LaFeSi2 (Cmcm), (001) surface, 10.0 Å film
functional: DFT-PBEsol
work function: 3.8 eV

orthorhombic V4MoWNi2 (No. 65)
functional: DFT-r2SCAN
density: 9.472 g/cm³
mean distance to the nearest neighbour: 2.576 Å
mean distance from Mo to its 14 nearest neighbours: 2.750 Å
mean distance from W to its 14 nearest neighbours: 2.748 Å

tetragonal Zr2TiSi2 (No. 127), (100) face, film thickness 3.4 Å
functional: GAM
computed band gap: 0.0 eV

monoclinic Ag5Al7 (No. 6), neutral vacant Al site (VAl) (site 1 of 5), supercell of 24 atoms, under aluminum-rich conditions
functional: r2SCAN+SOC
remark: doubtful: it includes the strain energy of another functional's geometry
defect formation energy: 0.5 eV

trigonal potassium chromium disulfide (KCrS2) (No. 164)
functional: PET-OMat-S (machine-learned potential)
volume: 21 Å³/atom
lab value: KCrS2 (R-3m): volume = 19.99 Å³/atom (diffraction)

HoRu2Si2 (I4/mmm)
functional: DFT-HSE06
net moment: 0.8 μB/atom

orthorhombic In5N2PAs2 (No. 44)
functional: SevenNet-0 (machine-learned potential)
lowest optical phonon at the zone centre (negative if imaginary): 41.45 cm⁻¹

tetragonal Mg2Y3Sc (No. 123), (101) face, film thickness 7.0 Å
functional: MACE-MPA-0 (machine-learned potential)
remark: doubtful: the cells may differ in a second way, such as a distortion that only some of them made, so their differences needn't come from the stated change
surface energy: 0.9 J/m2

rhombohedral Y2SnC (No. 166), (11-20) face, film thickness 7.2 Å
functional: DFT-HSE06
computed band gap: 0.0 eV

Ti3WCu2 (P4/mmm), Pd substituting for Cu, 6.25% Pd
functional: DFT-PBEsol
density of states within about 0.4 eV of the Fermi level: 1.101 states/eV per atom

triclinic MgZnPb6S8 (No. 2)
functional: DFT-PBEsol
remark: doubtful
mean electron mass: 0.25 m_e

LuIrSn (P-62m), (10-10) surface, 6.4 Å film
functional: DFT-HSE06
work function: 3.7 eV

RhNiSi2 (P4mm)
functional: DFT-HSE06
density of states within about 0.4 eV of the Fermi level: 0.255 states/eV per atom

monoclinic CaMnGe2O7 (No. 5), Pb substituting for Ge (PbGe), site fraction 1/6
functional: DFT-r2SCAN
computed widest gap near the Fermi level: 1.619 eV
computed gap between filled and empty levels: 1.619 eV

rhombohedral BeCd4SSe4 (No. 160), neutral vacant Se site (VSe) (site 3 of 4), 40-atom supercell, referenced to the pure elements
functional: DFT-HSE06
remark: doubtful: it includes the strain energy of another functional's geometry
defect formation energy: 2.9 eV

cubic BeZn3S4 (No. 215), Cd substituting for Zn (CdZn), site fraction 1/12
functional: GW (G0W0@HSE06)
computed widest gap near the Fermi level: 4.273 eV
computed gap between filled and empty levels: 4.273 eV